rutile MnF2 in P42/mnm / PET-OMat-S (machine-learned potential) / volume: 14 Å³ per atom; vs measured: volume = 13.10 Å³/atom (diffraction)
Zn₅S₄Se in I-4m2 / PET-OMAD-S (machine-learned potential) / volume: 20 Å³ per atom